DFT results

| Formula | Space group | Case | Method | Result | measured |
|---|---|---|---|---|---|
| Pb$_5$Mg$_2$Se$_2$Te$_5$ | R3m, rhombohedral | biaxially strained by +0.5% in the (0001) plane | HSE06 hybrid DFT | cell length a 4.427 Å; c lattice constant 75.83 Å; ρ$_{calc}$ 7.277 g/cm^3; average nearest-neighbor distance 3.078 Å; minimum first-shell distance around Se 2.887 Å; maximum first-shell bond length around selenium 3.141 Å | - |
| beta-indium(II) selenide | P6$_3$/mmc, hexagonal | initial space group P63/mmc | r2SCAN+D3(BJ) | cell length a 4.021 Å; c lattice constant 16.96 Å; ρ$_{calc}$ 5.421 g/cm^3; average nearest-neighbor distance 2.643 Å; d$_{min}$(In–any atom) 2.643 Å | a = 4, c = 16.62 Å (β, exfoliated flakes, X-ray diffraction), density = 5.55 g/cm³ (hexagonal) |
| Ti$_2$PtNiGe$_2$ | R3m, rhombohedral | - | r2SCAN meta-GGA | cell length a 4.094 Å; c lattice constant 20.12 Å; ρ$_{calc}$ 8.441 g/cm^3; average nearest-neighbor distance 2.458 Å | - |
| C$_8$H$_4$N$_2$ | P2$_1$/c, monoclinic | - | HSE06+D3 | cell length a 3.918 Å; b lattice parameter 6.960 Å; c lattice constant 11.88 Å; ρ$_{calc}$ 1.332 g/cm^3; average nearest-neighbor distance 1.147 Å; β angle of the conventional unit cell 99.40 degrees | a = 3.868, b = 7.08, c = 12.127 Å (single crystal, 293 K, single-crystal diffraction, on the paper's own axes) |
| W$_2$MoSe$_6$ | P$\bar{6}$m2, hexagonal | under 1 GPa pressure | r2SCAN+D3(BJ) | cell length a 3.288 Å; c lattice constant 19.84 Å; ρ$_{calc}$ 8.378 g/cm^3; average nearest-neighbor distance 2.525 Å; minimum first-shell distance around Mo 2.521 Å; maximum first-shell bond length around molybdenum 2.521 Å | - |
| RaSb$_2$O$_6$ | P$\bar{3}$1m, trigonal | biaxially strained by +3% in the (0001) plane | HSE06 hybrid DFT | cell length a 5.495 Å; c lattice constant 5.826 Å; ρ$_{calc}$ 6.165 g/cm^3; average nearest-neighbor distance 2.109 Å; minimum first-shell distance around Sb 2.020 Å; maximum first-shell bond length around antimony 2.020 Å | - |
| ZrSeTe | I2$_1$2$_1$2$_1$, orthorhombic | +1% uniaxial strain parallel to [010] | HSE06 hybrid DFT | cell length a 6.394 Å; b lattice parameter 6.485 Å; c lattice constant 11.29 Å; ρ$_{calc}$ 4.226 g/cm^3; average nearest-neighbor distance 2.603 Å; minimum first-shell distance around Se 2.530 Å | - |
| NiAuIn | Imma | -0.8% uniaxial strain along [010] | r2SCAN meta-GGA | cell length a 5.548 Å; b lattice parameter 6.592 Å; c lattice constant 6.007 Å; ρ$_{calc}$ 11.20 g/cm^3; average nearest-neighbor distance 2.626 Å; minimum first-shell distance around Au 2.626 Å | - |
| Pb$_6$CdSTe$_6$ | R3m, rhombohedral | biaxially strained by +0.5% in the (0001) plane | r2SCAN meta-GGA | cell length a 4.542 Å; c lattice constant 76.96 Å; ρ$_{calc}$ 7.802 g/cm^3; average nearest-neighbor distance 3.171 Å; minimum first-shell distance around Cd 3.089 Å; maximum first-shell bond length around cadmium 3.093 Å | - |
| niobium(II) sulfide | P$\bar{6}$m2, hexagonal | biaxially strained by +2.25% in the (0001) plane | r2SCAN meta-GGA | cell length a 3.375 Å; c lattice constant 3.266 Å; ρ$_{calc}$ 6.441 g/cm^3; average nearest-neighbor distance 2.542 Å; minimum first-shell distance around Nb 2.542 Å; maximum first-shell bond length around niobium 2.542 Å | unstrained NbS (WC type, P-6m2): a = 3.32, c = 3.23 Å (S-poor, in equilibrium with Nb, X-ray powder diffraction) |
| TaRuFeAl | F$\bar{4}$3m, cubic | - | r2SCAN meta-GGA | cell length a 6.023 Å; ρ$_{calc}$ 11.09 g/cm^3; average nearest-neighbor distance 2.608 Å | - |
| Ca3Cu2Zn2P4 | P-3m1 | - | DFT (PBEsol) | cell length a 3.993 Å; c lattice constant 14.53 Å; ρ$_{calc}$ 4.157 g/cm^3; average nearest-neighbor distance 2.517 Å | a = 4.034, c = 14.604 Å (diffraction) |
| SbIn$_3$S$_4$Te$_2$ | Cm, monoclinic | - | HSE06 hybrid DFT | cell length a 13.15 Å; b lattice parameter 7.623 Å; c lattice constant 8.272 Å; ρ$_{calc}$ 4.254 g/cm^3; average nearest-neighbor distance 2.535 Å; β angle of the conventional unit cell 126.9 degrees | - |
| Ge3Si6C | R3m | -1% biaxial strain in the (0001) plane | r2SCAN meta-GGA | cell length a 3.723 Å; c lattice constant 46.41 Å; ρ$_{calc}$ 3.563 g/cm^3; average nearest-neighbor distance 2.230 Å; minimum first-shell distance around Si 1.912 Å; maximum first-shell bond length around silicon 2.384 Å | - |
| Ti$_2$WMoCo$_8$ | P3m1, trigonal | under 6 GPa pressure | DFT (PBEsol) | cell length a 4.603 Å; c lattice constant 7.487 Å; ρ$_{calc}$ 10.24 g/cm^3; average nearest-neighbor distance 2.406 Å; minimum first-shell distance around W 2.675 Å; maximum first-shell bond length around tungsten 2.810 Å | - |
| SnGeBi$_4$Se$_8$ | - | isolated sheet | DFT (PBEsol) | cell length a 4.081 Å; b lattice parameter 7.062 Å; average nearest-neighbor distance 2.814 Å; vertical distance between the top and bottom atoms 10.59 Å | - |
| stannite copper zinc tin sulphide | - | - | HSE06 hybrid DFT | cell length a 5.423 Å; c lattice constant 10.93 Å; ρ$_{calc}$ 4.539 g/cm^3; average nearest-neighbor distance 2.338 Å; minimum first-shell distance around S 2.322 Å; maximum first-shell bond length around sulfur 2.417 Å | a = 5.427, c = 10.848 Å (kesterite, powder, X-ray diffraction), density = 4.54 g/cm³ (kesterite, powder, measured density, not X-ray, direct density measurement) |
| Ru$_6$CuRhAl$_{16}$ | C2/m, monoclinic | biaxially strained by +3% in the (001) plane | r2SCAN meta-GGA | cell length a 10.20 Å; b lattice parameter 8.661 Å; c lattice constant 8.802 Å; ρ$_{calc}$ 5.861 g/cm^3; average nearest-neighbor distance 2.578 Å; minimum first-shell distance around Cu 2.578 Å | - |
| B19 MoPt | - | -1% uniaxial strain parallel to [100] | r2SCAN meta-GGA | cell length a 4.431 Å; b lattice parameter 2.734 Å; c lattice constant 4.970 Å; ρ$_{calc}$ 16.06 g/cm^3; average nearest-neighbor distance 2.734 Å; minimum first-shell distance around Pt 2.734 Å | MoPt (Pmma): a = 4.475, b = 2.729, c = 4.914 Å (on the paper's own axes); unstrained MoPt (phase not stated): density = 15.7 g/cm³ (approximate) |
| CoNiV$_4$Se$_8$ | P$\bar{1}$, triclinic | under 10 GPa pressure | r2SCAN meta-GGA | cell length a 6.426 Å; b lattice parameter 6.583 Å; c lattice constant 6.633 Å; ρ$_{calc}$ 7.251 g/cm^3; average nearest-neighbor distance 2.377 Å; minimum first-shell distance around Ni 2.375 Å | - |
| Na3InCl6 | R3 | - | HSE06 hybrid DFT | cell length a 6.917 Å; c lattice constant 18.48 Å; ρ$_{calc}$ 2.580 g/cm^3; average nearest-neighbor distance 2.606 Å; minimum first-shell distance around In 2.523 Å; maximum first-shell bond length around indium 2.551 Å | - |
| Mn$_3$Pt | P$\bar{4}$m2, tetragonal | - | DFT (PBEsol) | cell length a 3.662 Å; c lattice constant 3.752 Å; ρ$_{calc}$ 11.88 g/cm^3; average nearest-neighbor distance 2.571 Å; minimum first-shell distance around Pt 2.571 Å; maximum first-shell bond length around platinum 2.673 Å | - |
| TlSe-type InGaSe$_2$ | I4/mcm, tetragonal | under 0.5 GPa pressure | r2SCAN meta-GGA | cell length a 8.066 Å; c lattice constant 6.308 Å; ρ$_{calc}$ 5.543 g/cm^3; average nearest-neighbor distance 2.611 Å; minimum first-shell distance around Se 2.430 Å; maximum first-shell bond length around selenium 2.430 Å | InGaSe2 (I4/mcm) at ambient pressure: a = 8.051, c = 6.317 Å (X-ray diffraction) |
| BaAl2TiO6 | P21/c | at 2.5 GPa | r2SCAN meta-GGA | cell length a 5.305 Å; b lattice parameter 5.108 Å; c lattice constant 10.18 Å; ρ$_{calc}$ 4.509 g/cm^3; average nearest-neighbor distance 1.851 Å; average of the 6 shortest interatomic distances from the Ti site 1.995 Å | - |